First-principles data

PBE+D3(BJ) gives trigonal ordered TiS₁.₂₅Se₀.₇₅ (space group P3m1) a calculated band gap of 0.0 eV.

r2SCAN meta-GGA gives Al2PSb (space group R3m) a formation energy from the elements of -0.4 eV atom⁻¹.

HSE06@PBE gives anti-K2NiF4-type Ba₄Sb₂O a calculated minimum vertical band gap of 1.158 eV.

PBE+U gives Rb3LiMnO4 (space group C2/c) a maximum spin magnetic moment on a single atom of 3.770 μ_B.

LAK predicts that rhombohedral Mg1 S2 Sr1 (space group R3̄m) (uniaxially strained by +2% along [112̄0]) has an E_strain of 1.971 meV atom⁻¹ and a stress along the uniaxial loading direction (positive for tension) of 1.465 GPa.

MACE-MPA-0 (machine-learned potential) gives monoclinic Co3 Ge2 Pd1 Si2 (space group Pm) an incompressibility of 163 GPa.

r2SCAN+rVV10 gives tetragonal Nb1 O5 W1 (space group I4mm) (under an applied pressure of 20 GPa) an electronic density of states near the Fermi level (within about 0.2 eV) of 0.159 states/eV per atom.

DFT (PBE) gives orthorhombic zinc germanium dinitride (space group Pna2₁) (using the ZnSiN₂ cell parameters) a calculated band gap of 2.2 eV. Measurements on unstrained ZnGeN2 (Pna21) find a band gap of 3.2 eV (powder, diffuse reflectance at room temperature).

PET-OMAD-S+D3(BJ) (machine-learned potential) predicts that tetragonal ordered PbZr₀.₅Ti₀.₅O₃ (space group P4mm) (-0.8% (001) biaxial strain) has a volume per atom of 13 Å³ per atom.

HSE06@PBE gives SnSi5Ge6 (space group Cm) (+2.4% uniaxial strain along [100], other dimensions held) a calculated minimum vertical band gap of 0.832 eV.

r2SCAN meta-GGA gives triclinic Nb1 O6 Sb1 Ti1 (space group P1̄) (+0.5% (001) biaxial strain) a cell length a of 4.872 angstrom, a lattice parameter b of 5.539 angstrom, a cell length c of 8.616 angstrom, a mass density of 5.341 g/cc, an average nearest-neighbor distance ⟨dNN⟩ of 1.903 angstrom and a minimum first-shell distance around Ti of 1.789 angstrom.

DFT (PBEsol) gives an isolated sheet of Re1 S1 Se1 (remark: doubtful) a formation energy from the elements of -0.2 eV atom⁻¹.